Simulation summary

When cadmoselite (cadmium(II) selenide) is calculated with PBE0, the orientation-averaged shear modulus G is 16.3 GPa, the E_iso is 44.2 GPa, the Poisson coefficient ν in the isotropic approximation is 0.354, the C11 is 73.7 GPa, the C12 is 42.1 GPa and the C13 is 35.4 GPa. Experimentally, it has a shear modulus of 15.3 GPa, a Young's modulus of 42 GPa, a Poisson's ratio of 0.37, a C11 of 74.6 GPa (hexagonal, 298 K, ultrasound), a C12 of 46.09 GPa (single crystal, 298 K) and a C13 of 39.3 GPa (hexagonal, single crystal, constant electric field).
We ran optB88-vdW on gallium chloride (GaCl₃) (space group C2/m) and found that its calculated VBM–CBM gap is 3.78 eV.
When 1:2 ordered perovskite barium magnesium niobium oxide is calculated with RPBE, the calculated VBM–CBM gap is 2.84 eV.
We ran r2SCAN+D3 on PbCu₂O₂ (space group C2/c) and found that its unit-cell parameter a is 8.072 angstrom, its b-axis length is 8.220 angstrom, its lattice parameter c is 6.021 angstrom and its β is 132.92 °. Experiment gives PbCu2O2 (C2/c) a = 8.223, b = 8.289, c = 6.015 Å (diffraction, on the paper's own axes).
We ran r2SCAN with independent particles and G0W0's gap on rock-salt strontium monoxide (structure from r2SCAN relaxation) and found that its electronic dielectric constant is 3.16. In the lab, it shows an electronic permittivity of 3.31 (NaCl type).
We ran optB86b-vdW on monoclinic zirconium oxide (space group P2₁/c) and found that its C33 is 213 GPa, its C44 is 86.5 GPa and its C66 is 129 GPa.
When LaOs4Sb12 (space group Im-3) is calculated with LAK, the net magnetization is 0.00 μB/atom.
We ran rVV10 on strontium boride (SrB₆) (space group Pm3̄m) and found that its E_f is -0.48 eV per atom. When it is measured, the formation enthalpy is -50.4 kcal/mol (298 K).
When C15 TaCo₂ is calculated with r2SCANh, the spin contribution to the Co magnetic moment is 1.70 Bohr magnetons.
We ran G₀W₀@PBE on CaI2 (space group P-3m1) (on the r2SCAN+rVV10 structure) and found that its calculated VBM–CBM gap is 5.83 eV. In the lab, it shows a band gap of 6.0 eV.
When rubidium hexafluorozirconate (Rb₂ZrF₆) (space group P3̄m1) is calculated with r2SCANh, the mean atomic volume is 17.2 Å^3/atom. In experiments on it, the volume is 17.60 Å³/atom (diffraction).
We ran B3LYP on TlAgSe₂ (space group P3̄1m) and found that its net magnetization is 0.00 μB/atom.
When D88 pentatitanium trisilicide is calculated with rVV10, the mean atomic volume is 15.5 Å^3/atom. As measured, it has a volume of 15.57 Å³/atom (diffraction).
We ran PBE0 on rock-salt tin monotelluride and found that its mean atomic volume is 32.3 Å^3/atom. In the lab, SnTe (Fm-3m) shows a volume of 31.55 Å³/atom (diffraction).
When willemite-type zinc orthogermanate is calculated with vdW-DF2, the calculated VBM–CBM gap is 1.60 eV. Measurements on it find a band gap of 4.6 eV (willemite).
We ran PET-OMat, harmonic, on a structure that the potential relaxed and DFT didn't on 2H-tungsten(IV) selenide (space group P6₃/mmc) (remark: without LO-TO splitting) and found that its ω_max(Γ) is 299 cm⁻¹. Experiment gives it a highest zone-centre phonon of 310 cm⁻¹ (resonant Raman scattering).
When CdCl2-type nickel diiodide (using the Hubbard-U-corrected r2SCAN-rVV10 structure) is calculated with r2SCAN+U+rVV10 with independent particles and G0W0's gap, where absorption reaches 1 per μm (remark: by direct transitions alone, 0.39 eV above the indirect gap), the calculated optical energy gap is 2.56 eV. When it is measured, the band gap is 1.7 eV (charge-transfer gap).
When ScAu2 (space group I4/mmm) is calculated with DFT (LDA), the mean atomic volume is 17.3 Å^3/atom.
When CoBr2 (space group P-3m1) (on the r2SCAN+U+rVV10 structure) is calculated with PBE0, the calculated VBM–CBM gap is 4.29 eV. In experiments on CoBr2 (P-3m1), the band gap is 3.0 eV (film, 1 layer, scanning tunnelling spectroscopy).
We ran BEEF-vdW, with its ensemble's spread on β-dimagnesium silicide and found that its E_f is -0.13 eV per atom. Experiment gives it a formation enthalpy of -67 kJ/mol.
When magnetoplumbite-type BaM is calculated with r2SCAN+U (remark: without LO-TO splitting), the ω_max(Γ) is 717 cm⁻¹. When BaFe12O19 (M-type hexaferrite (magnetoplumbite), P63/mmc) is measured, the highest zone-centre phonon is 720 cm⁻¹ (film, Raman scattering).
We ran BLYP on L12 CoPt₃ (remark: in its own antiferromagnetic order) and found that its net magnetization is 0.00 μB/atom. As measured, CoPt3 (Pm-3m) has a saturation moment per atom of 0.7 μB.
When Ca₃Fe₂Si₃O₁₂ (space group Ia3̄d) is calculated with LAK, the unit-cell parameter a is 12.119 angstrom. As measured, Ca3Fe2Si3O12 (Ia-3d) has a = 12.048 Å (garnet, 298 K, X-ray diffraction).
When YNiAl (space group P6̄2m) is calculated with vdW-DF2, the E_f is -0.67 eV per atom.